DFT results

DFT (PBEsol) run on Mo2CuNiAl8 (space group P4/mmm), -1.2% biaxial strain in the (100) plane finished: unit cell dimension c = 5.453 Å, calculated density = 4.332 g/cm³, average nearest-neighbour interatomic distance = 2.532 Å, shortest Al–neighbor distance in the first coordination shell = 2.522 Å, longest center-to-vertex distance in the Al coordination polyhedron = 3.127 Å, perpendicular strain ε⊥ along the (100) normal = 1.199 %
rVV10 run on rhombohedral graphite (carbon), initialized in the C2/m phase (remark: doubtful) finished: unit cell dimension c = 10.12 Å; vs measured: a = 2.461, c = 10.062 Å (rhombohedral graphite)
DFT (PBEsol) run on Sn2Au3Cu3 (space group P-6m2), under biaxial strain of -0.8% in the (10-10) plane finished: unit cell dimension c = 4.208 Å, calculated density = 12.72 g/cm³, average nearest-neighbour interatomic distance = 2.718 Å, longest center-to-vertex distance in the Au coordination polyhedron = 3.230 Å, perpendicular strain ε⊥ along the (10-10) normal = 1.562 %
DFT (PBE) run on L10 ZnPt (remark: doubtful) finished: unit cell dimension c = 3.539 Å; vs measured: a = 2.864, c = 3.51 Å (diffraction)